Co2SiO4 (Pnma) was studied in HSE06, where its spin moment of Co equals 2.64 μB. Measurements on it find an ordered moment of 3.3 μB (olivine, for Co, neutron diffraction).
Within rev-vdW-DF2, LuCo₃B₂ (P6/mmm) is found to have a spin moment of Co of 0.00 μB.
Within optB88-vdW, CoGa₂O₄ (Imma) is found to have a spin moment of Co of 2.45 μB.
Within BLYP, double perovskite Ba₂CoWO₆ is found to have a spin moment of Co of 2.51 μB. As measured, Ba2CoWO6 (Fm-3m) has an ordered moment of 2 μB (cubic double perovskite, rock-salt ordered, powder, for Co, 2 K, neutron diffraction).
Within MS2, Co₂B (I4/mcm) is found to have a spin moment of Co of 1.31 μB. Experiment gives Co2B (I4/mcm) an ordered moment of 0.8 μB (tetragonal CuAl2-type, for Co).
Within rVV10, CoBr2 (P-3m1) is found to have a spin moment of Co of 2.42 μB. Experimentally, it has an ordered moment of 2.86 μB (for Co, 4.2 K).
Within revPBE+D3, LaCoGe3 (I4mm) is found to have a spin moment of Co of 0.00 μB.
Within PBE, Co3Sn2S2 (R-3m) is found to have a spin moment of Co of 0.36 μB. When it is measured, the ordered moment is 0.3 μB (rhombohedral shandite, for Co, earlier transport measurements as cited).
CoTa2O6 (P42/mnm) was studied in r2SCANh, where its spin moment of Co equals 2.62 μB.
Within LAK, Co₂FeGa (Fm3̄m) is found to have a spin moment of Co of 1.60 μB and a spin moment of Fe of 3.12 μB.
YCo₃B₂ (P6/mmm) was studied in r2SCAN0, where its spin moment of Co equals 1.64 μB.
Within LAK, CoSb2O6 (P42/mnm) is found to have a spin moment of Co of 2.62 μB. In experiments on it, the ordered moment is 3.3 μB (for Co, give or take 0.2, extrapolated to 0 K, by neutron diffraction).
Within vdW-DF2, cubic Co₃O₄ is found to have a spin moment of Co of 2.21 μB. In the lab, Co3O4 (Fd-3m) shows an ordered moment of 3.26 μB (spinel, powder, for Co, 4.2 K, neutron diffraction).
Within PBE+D3, Co₂Al₅ (P6₃/mmc) is found to have a spin moment of Co of 0.00 μB.
CoB (Pnma) was studied in LDA, where its spin moment of Co equals 0.00 μB.
Na₇Co₂O₆ (C2/c) was studied in r2SCAN+D4, where its spin moment of Co equals 2.48 μB and its spin moment of O equals 0.26 μB.
alpha-Co₂Si was studied in PBEsol, where its spin moment of Co equals 0.29 μB.
Within RPBE, rocksalt CoO (Fm3̄m) is found to have a spin moment of Co of 2.40 μB. In the lab, CoO (Fm-3m) shows an ordered moment of 3.8 μB (for Co, bulk).
Heusler Co₂TiSn was studied in vdW-DF-cx, where its spin moment of Co equals 1.04 μB and its spin moment of Ti equals 0.02 μB. In experiments on it, the ordered moment is 1.03 μB (for Co, Moment per Co).
columbite CoNb₂O₆ was studied in HSE06+D3 (remark: D3 may have made this false), where its spin moment of Co equals 2.62 μB.
RbCoF₃ (Pm3̄m) was studied in PBE, where its spin moment of Co equals 2.51 μB. Experimentally, RbCoF3 (phase not stated) has an ordered moment of 3 μB (for Co, 4.2 K).
Within BLYP, B20 CoSi is found to have a spin moment of Co of 0.00 μB.
L21 Co₂FeSi was studied in revTPSS, where its spin moment of Co equals 1.40 μB and its spin moment of Fe equals 2.83 μB. In the lab, it shows an ordered moment of 1.2 μB (L2_1 full Heusler, for Co, 300 K, XMCD at L2) and an ordered moment of 2.6 μB (L2_1 full Heusler, for Fe, 300 K, XMCD at L2).
Within AM05, Heusler Co2TiAl (Fm-3m) is found to have a spin moment of Co of 0.51 μB. Measurements on it find an ordered moment of 0.35 μB (for Co).